Calculated properties

According to vdW-DF3-opt2, chalcopyrite CdGeP2 (I-42d) has a formation energy from the elements of -0.09 eV per atom. Experimentally, it has a formation enthalpy of -97.2 kJ/mol.
According to SCAN, Nb₂SnC MAX phase (P6₃/mmc) has a formation energy from the elements of -0.50 eV per atom.
According to PBE+D3, rock-salt EuS (Fm-3m) has a formation energy from the elements of -2.30 eV per atom. Experiment gives it a formation enthalpy of -106.7 kcal/mol (298 K).
At the rev-vdW-DF2 level, rutile NiF₂ shows a formation energy from the elements of -1.77 eV per atom. As measured, NiF2 (P42/mnm) has a formation enthalpy of -667 kJ/mol (298 K).
At the DFT (PBE) level, scheelite-type PbMoO₄ shows a formation energy from the elements of -1.84 eV per atom. In experiments on it, the formation enthalpy is -1052.3 kJ/mol (wulfenite, 298 K).
According to optB88-vdW, ZnAs₂ (P2₁/c) has a formation energy from the elements of -0.15 eV per atom. Measurements on it find a formation enthalpy of -73.61 kJ/mol (emf of a molten-salt cell).
According to BLYP, KEuPSe₄ (P2₁/m) has a formation energy from the elements of -1.00 eV per atom.
At the OFR2 level, epsilon-FeSi (P2₁3) shows a formation energy from the elements of -0.44 eV per atom. Experimentally, FeSi (P213) has a formation enthalpy of -19.2 kcal/mol (298 K, listed as formation energy).
According to r2SCAN-L, D022 VAl₃ (I4/mmm) has a formation energy from the elements of -0.33 eV per atom. In the lab, it shows a formation enthalpy of -111 kJ/mol (at 298 K, by calorimetry).
According to optB86b-vdW, Heusler Rh₂MnGe has a formation energy from the elements of -0.43 eV per atom.
At the revPBE level, Li₂PbGeS₄ (I4̄2m) shows a formation energy from the elements of -0.78 eV per atom.
According to PET-MAD (a learned potential that was trained on r2SCAN), at its own relaxed structure and not DFT's, CsCl-type RuAl has a formation energy from the elements of -0.71 eV per atom. Experimentally, RuAl (Pm-3m) has a formation enthalpy of -120 kJ/mol.
According to DFT (r2SCAN), Ba₅(BO₃)₃F (Pnma) has a formation energy from the elements of -3.14 eV per atom.
According to vdW-DF3-opt2, δ-AlO(OH) (Pmn2₁) has a formation energy from the elements of -2.45 eV per atom. In experiments on AlO(OH) (boehmite, Cmcm), the formation enthalpy is -990.4 kJ/mol (298.15 K).
According to BEEF-vdW, matlockite-type PbBrF has a formation energy from the elements of -1.76 eV per atom.
At the DFT (r2SCAN) level, NaCrSi₂O₆ (C2/c) shows a formation energy from the elements of -2.78 eV per atom.
According to rev-vdW-DF2, alpha-Li₂IrO₃ (C2/m) has a formation energy from the elements of -1.51 eV per atom.
According to PBE+D3, beta-FeB has a formation energy from the elements of -0.43 eV per atom. Experimentally, it has a formation enthalpy of -17 kcal/mol (298 K).
According to vdW-DF-cx, LiAlSi2O6 (C2/c) has a formation energy from the elements of -2.88 eV per atom. In experiments on it, the formation enthalpy is -729.4 kcal/mol (α-spodumene).
At the r2SCAN, corrected for spin-orbit coupling level, LaCuOTe (P4/nmm) shows a formation energy from the elements of -2.08 eV per atom.
According to revPBE, Sr3Cr2O8 (R-3m) has a formation energy from the elements of -2.37 eV per atom.
At the rev-vdW-DF2 level, A15 Zr3Au (Pm-3n) shows a formation energy from the elements of -0.38 eV per atom.
According to optB86b-vdW, SrCu₂O₂ (I4₁/amd) has a formation energy from the elements of -1.51 eV per atom.
According to PET-OMATPES (a learned potential that was trained on r2SCAN), at its own relaxed structure and not DFT's, cubic perovskite BaTiO₃ has a formation energy from the elements of -3.41 eV per atom. In experiments on BaTiO3 (P4mm), the formation enthalpy is -1660 kJ/mol (298 K, Barin's thermochemical tables).
At the HSE06+D3 level, B2 GdRh shows a formation energy from the elements of -0.95 eV per atom. When GdRh (Pm-3m) is measured, the formation enthalpy is -140 kJ/mol (give or take 0.022, by direct synthesis calorimetry).
According to PBE+D3, cubic SrF₂ (Fm3̄m) has a formation energy from the elements of -4.00 eV per atom. In experiments on it, the formation enthalpy is -1217.1 kJ/mol (298 K).
At the r2SCAN+D3 level, A15 Cr₃Ir shows a formation energy from the elements of -0.04 eV per atom.
According to DFT (PBE), spinel CdCr2Se4 (Fd-3m) has a formation energy from the elements of -0.56 eV per atom.
According to RPBE, cubic Laves phase YIr₂ has a formation energy from the elements of -0.80 eV per atom. Measurements on it find a formation enthalpy of -178 kJ/mol (give or take 0.029, by direct-synthesis calorimetry).
According to hybrid DFT (HSE06), GdCd₄O(BO₃)₃ (Cm) has a formation energy from the elements of -2.09 eV per atom.
At the DFT (LDA) level, Na₂B₈O₁₃ (P2₁/c) shows a formation energy from the elements of -2.68 eV per atom. When it is measured, the formation enthalpy is -2.6599 eV/atom (298 K).
At the vdW-DF-cx level, KSb (P2₁/c) shows a formation energy from the elements of -0.45 eV per atom. Experimentally, it has a formation enthalpy of -83 kJ/mol (298 K, thermochemical tables).